GaAl2N3 (Immm), +1% biaxial strain in the (001) plane / SevenNet-l3i5+D3(BJ) (machine-learned potential) / volume per atom: 8.8 Å^3/atom
defect chalcopyrite zinc thiogallate (I-4), -1% uniaxial strain along [100] / PET-OMAD-S (machine-learned potential) / volume per atom: 20.3 Å^3/atom
NiPt (Pm-3m) / GGA-PBE / volume per atom: 13.3 Å^3/atom
Ta2NbCN2 (Pm) / MACE-MPA-0 (machine-learned potential) / volume per atom: 11.7 Å^3/atom
TiHfCN (Pm), +1.6% uniaxial strain along [001] / r2SCAN meta-GGA / volume per atom: 11.1 Å^3/atom
PbCdTe2 (P-4m2) / LAK / volume per atom: 43.8 Å^3/atom
MgPbN2 (P3m1), at 12 GPa / PW91 / volume per atom: 14.6 Å^3/atom
Hf2TaNbC4 (P4mm) / PET-OMAD-S (machine-learned potential) / volume per atom: 11.6 Å^3/atom
delta-molybdenum mononitride (P6_3mc), +2% biaxial strain in the (0001) plane / PET-OMat-S (machine-learned potential) / volume per atom: 10.4 Å^3/atom [expt.: unstrained MoN (P63mc): volume = 10.01 Å³/atom (diffraction)]
PbZrO3 (Pm-3m), at 5 GPa / r2SCAN meta-GGA / volume per atom: 14.0 Å^3/atom [expt.: PbZrO3 (Pbam) at ambient pressure: volume = 14.25 Å³/atom (300 K, diffraction)]
Sn3GeO8 (Immm), -1.5% uniaxial strain along [010] / PET-MAD-S 1.6 (machine-learned potential) / volume per atom: 11.3 Å^3/atom
SnGe2O6 (C2/c), +0.5% biaxial strain in the (001) plane / PET-MAD-S 1.6 (machine-learned potential) / volume per atom: 13.3 Å^3/atom
Hg3S2Se (C2) / r2SCAN+rVV10 / volume per atom: 24.9 Å^3/atom
V3TaNb2C6 (P-6) / PET-OMat-S (machine-learned potential) / volume per atom: 11.3 Å^3/atom
FeB-type titanium monosilicide, -1% uniaxial strain along [100] / MACE-MPA-0 (machine-learned potential) / volume per atom: 14.7 Å^3/atom
ScPb2SbO6 (P4/mmm), at 4 GPa / GGA-PBE / volume per atom: 13.4 Å^3/atom
LiAg2 (Fd-3m), -2% biaxial strain in the (001) plane / MACE-MPA-0 (machine-learned potential) / volume per atom: 20.0 Å^3/atom
In3GaAl2N6 (P3m1) / GGA-PBEsol / volume per atom: 13.1 Å^3/atom
MgZnSiO4 (Imma), -0.8% biaxial strain in the (001) plane / GGA-PBEsol / volume per atom: 9.8 Å^3/atom
WZ aluminum arsenide / GFN1-xTB (tight binding) / volume per atom: 21.7 Å^3/atom [expt.: AlAs (F-43m): volume = 22.67 Å³/atom (diffraction)]
MgZnO2 (P4/mmm), -0.8% uniaxial strain along [110] / GGA-PBEsol / volume per atom: 9.5 Å^3/atom
tungsten mononitride (WN) (P6_3mc), +1% biaxial strain in the (0001) plane / r2SCAN meta-GGA / volume per atom: 11.9 Å^3/atom [expt.: unstrained WN (P-6m2): volume = 10.23 Å³/atom (diffraction)]
AuIn2Sn2 (C2/c) / GGA-PBE / volume per atom: 26.0 Å^3/atom
ZrWSe2Te2 (P3m1) / PBE+D3(BJ) / volume per atom: 23.5 Å^3/atom